Calculated properties

CHGNet 0.3.0 (machine-learned potential) run on B2 NiAl [Pm-3m] finished: volume = 12.0 Å³/atom; vs observed: volume 11.96 Å³/atom (diffraction)
DFT (PBEsol) run on MgPbBi2 [P4/mmm] finished: volume = 28.3 Å³/atom
DFT (PBEsol) run on Ba₄Br₂ClGe₂IN₄ [No. 1] finished: volume = 27.8 Å³/atom
HISS run on Co7Ni5 [Pmm2], +2% uniaxial strain along [001] (remark: doubtful) finished: volume = 12.2 Å³/atom
DFT (PBEsol) run on Au₂GeO₃ [No. 44] finished: volume = 14.8 Å³/atom
DFT (PBEsol) run on Ca2MgAuN [P4/mmm] finished: volume = 19.4 Å³/atom
rev-vdW-DF2 run on SSe₅Zr₃ [No. 8] finished: volume = 24.7 Å³/atom
DFT-LDA run on CuHf₂IrTi₂ [No. 123], biaxially strained by -1.2% in the (001) plane finished: volume = 15.9 Å³/atom
DFT (PBEsol) run on AuMn₃W₂ [No. 194] finished: volume = 13.1 Å³/atom
DFT-LDA run on Ta2MoRe [Fm-3m] finished: volume = 15.8 Å³/atom
DFT (PBEsol) run on NaSe₄Ti [No. 14], biaxially strained by +2% in the (010) plane finished: volume = 24.1 Å³/atom; vs observed: unstrained NaSe4Ti (P21/c): volume 23.86 Å³/atom (diffraction)
DFT (PBEsol) run on Ti3Pd5 [P4/mmm] finished: volume = 15.1 Å³/atom
PET-OMat-S (machine-learned potential) run on AlCo₂Ta [No. 123] finished: volume = 12.9 Å³/atom
Stillinger-Weber (force field) run on SZn [No. 186], at p = 5 GPa finished: volume = 18.9 Å³/atom; vs observed: SZn (16-layer polytype, P63mc) at ambient pressure: volume 19.78 Å³/atom (diffraction)
DFT (PBEsol) run on Be₂Bi₄GeSi [No. 82] finished: volume = 27.2 Å³/atom
DFT (PBEsol) run on CaSe₃Sn₂ [No. 71] finished: volume = 26.3 Å³/atom